DFT results

[GGA-PBE] zinc blende CdO, (1 1 0) slab, thickness t = 3.6 Å: mean distance to the nearest neighbour = 2.093 Å, distance between the film's outermost nuclei = 1.845 Å, shortest distance between two atoms = 2.093 Å
[SevenNet-l3i5 (machine-learned potential)] HfTi2N3 in P2/m, neutral missing N atom (v_N) (site 2 of 4), 24-atom supercell, referenced to the pure elements: formation energy = 3.50 eV
[GGA-PBE] TiSSe, S-site As (As_S) in a sheet, doped with 8.33% arsenic (remark: doubtful: the average over energy may be far from the value at the Fermi level itself, and can even change the other way): density of states within about 0.4 eV of the Fermi level = 0.232 states/eV per atom
[GGA-PBEsol] Cu3Al2, (001) film, t_film ≈ 10 Å, surface ∥ parent {103}_tet, Sn replacing the outermost Al: calculated band gap = 0.00 eV
[r2SCAN+D3(BJ)] Al3InN4 in Pm-3m (remark: doubtful: it includes the strain energy of another functional's geometry): energy of mixing from AlN and InN in the Fm-3m structure = 294.7 meV/atom
[GGA-PBEsol] ThRu2 in I4_1/amd, Ru-site Pt (Pt_Ru), +1% (001) epitaxial strain, dopant fraction 1/16: lattice constant c = 7.458 Å, mean distance from the doped site to its 6 nearest neighbours = 2.717 Å, change in volume per atom = 0.311 %
[DFT-LDA] AuCuSn2 in Pnnm, (0 1 0) slab, thickness t = 3.6 Å: work function = 4.56 eV
[GGA-PBE] Ga8PAs7 in Pm: lattice constant a = 7.001 Å, lattice constant b = 4.043 Å, lattice constant c = 13.40 Å, β of the conventional cell = 100.0 °
[PET-MAD-S 1.6 (machine-learned potential)] zinc-blende BP in F-43m: volume = 11.7 Å³/atom [experiment: volume 11.77 Å³/atom (diffraction)]
[DFT-LDA] Ta2WS6 in Cm, sheet, 2-layer slab: work function = 6.18 eV
[DFT-LDA] BiSbO2Br2, sheet (remark: doubtful: it includes the strain energy of another functional's geometry): energy of mixing from BiOBr and SbOBr as such sheets = -11.17 meV/atom
[r2SCAN meta-GGA] HfZrO4 in Pmmn, (1 0 0) slab, thickness t = 7.1 Å: electron affinity = 2.05 eV